DFT results

RbLiIBr (space group Cmcm) | DD-r2SCANH with spin-orbit coupling | calculated band gap Eg: 6.4 eV
Hg₃Nb₂O₂F₈ (space group P1, triclinic) | HSE | calculated band gap Eg: 2.5 eV
RhPb (space group P6/mmm, hexagonal) | r²SCAN | crystallographic density Dx: 12.28 g/cm3 | cohesive energy of the solid: 4.28 eV per atom | total DOS at the Fermi energy: 0.32 per eV per atom
HfZr₂CdB₄ (space group P6̄m2, hexagonal) | r²SCAN | electrical resistivity at 300 K: 26 micro-ohm cm
Sc₂Fe₃Ga (space group P6₃/mmc, hexagonal) | r2SCAN+rVV10 | calculated band gap Eg: 0.0 eV
chalcopyrite-type ZnSiP₂ | LDA | TD-DFT optical penetration depth δp at λ = 30.4 nm: 67.2 nm | TD-DFT optical penetration depth δp at λ = 58.4 nm: 30.4 nm | reflectivity at 30.4 nm (TDDFT): 0.20 % | reflectivity at 58.4 nm (TDDFT): 6.9 % | optical penetration depth at 30.4 nm divided by that at 58.4 nm: 2.2
SrGeCl₄ (space group Pmn2₁, orthorhombic) | r2SCAN+rVV10 | crystallographic density Dx: 3.41 g/cm3 | E_compound − E_competing phases: 35 meV/atom | cohesive energy of the solid: 3.79 eV per atom
perovskite LaYO₃ | HSE | calculated band gap Eg: 6.3 eV
BaZnO2 (space group P3221) | HSE | calculated band gap Eg: 4.0 eV
K₃OBr (space group Pm3̄m, cubic) | r2SCAN+rVV10 | mh* along the heaviest direction: 1.83 m0 | energy separation between the highest and second-highest valence bands at the VBM k-point: 0.00 eV | minimum energy separation to the next conduction band for states near the CBM: 1.53 eV | closest approach in energy of the top valence band to the next lower band around the VBM: 0.00 eV | energy separation between the CBM and the opposite-spin conduction band edge: 0.00 eV | depth of the highest opposite-spin valence state below the valence band maximum: 0.00 eV
monoclinic Ni₄B₃ | r²SCAN | crystallographic density Dx: 7.60 g/cm3 | E_compound − E_competing phases: -16 meV/atom | cohesive energy of the solid: 5.59 eV per atom | total DOS at the Fermi energy: 0.39 per eV per atom; vs experiment: density 7.43 g/cm³ (monoclinic, theoretical density from lattice)
RbMgCl₃ (space group Pm3̄m, cubic) | r2SCAN+rVV10 | magnetic moment: 0.0 μ_B/atom
VNiP (space group P6̄2m, hexagonal), temperature: 1600 | PET-OMat, by classical dynamics at 300 K | coefficient of linear thermal expansion (CLTE) at 300 K from MD simulations using a universal machine-learning potential: 11.8 ppm/°C
Ca₂CdAs₂ (space group Cmc2₁, orthorhombic) | HSE | calculated band gap Eg: 1.6 eV; vs experiment: band gap 1.0 eV (UV/vis absorption)
NaAlF4 (space group P21/c) | r²SCAN | magnetic moment: 0.0 μ_B/atom
MgAl₂Se₄ (space group R3̄m, rhombohedral) | r2SCAN+rVV10 (remark: without LO-TO splitting) | highest optical phonon frequency at Γ: 481 cm-1
LiNbO3-type LiUO₃ | derived from r2SCAN+U and from harmonic phonons (PBEsol) | harmonic volumetric lattice heat capacity CV/V at 298 K (PBEsol): 2.64 MJ/(m³·K)
Na₂SrSnS₄ (space group Fmm2, orthorhombic) | r2SCAN+rVV10 | E_form: -1.4 eV per atom
LuScSb (space group P4/nmm, tetragonal) | r2SCAN+rVV10 | E_form: -0.9 eV per atom
Rb₂AgScF₆ (space group Fm3̄m, cubic) | the Bethe-Salpeter equation (on r2SCAN's bands) | BSE-calculated electron–hole binding energy of the lowest-lying spin-singlet exciton: 2.803 eV | energy of the first bright exciton relative to the lowest singlet: 2183 meV | total oscillator strength per unit volume of the lowest-energy bright exciton: 0.25 per nm³ | oscillator strength of the first bright exciton along its strongest polarization direction: 0.2 per nm³ | ΔEST: 497.9 meV
NbBr₄ (space group C2/m, monoclinic) | HSE | calculated Eg^dir: 1.82 eV
Li₇Cu₅Ta₄O₁₆ (space group P2, monoclinic) | r²SCAN | volume per atom: 11 Å3/atom
KScCl₄ (space group Cmcm, orthorhombic) | r2SCAN+rVV10 | crystallographic density Dx: 2.26 g/cm3 | E_compound − E_competing phases: 39 meV/atom | cohesive energy of the solid: 4.16 eV per atom
LuScIr2 (space group Fm-3m) | GGA-PBEsol | phonon-limited resistivity along the most conductive direction at 300 K, including spin-orbit coupling: 6.48 micro-ohm cm | anisotropy of the resistivity tensor (largest/smallest eigenvalue) with spin-orbit effects: 1 | phonon-limited resistivity at 77 K from the Ziman formula, including spin-orbit coupling: 1.19 micro-ohm cm | relative temperature coefficient of the electron-phonon resistivity, d(ln ρ)/dT, at 300 K with spin-orbit coupling (SOC): 0.356 % per K | Drude relaxation time at 300 K with spin-orbit coupling: 85.5 fs | plasma frequency (PBEsol+SOC): 2.97 eV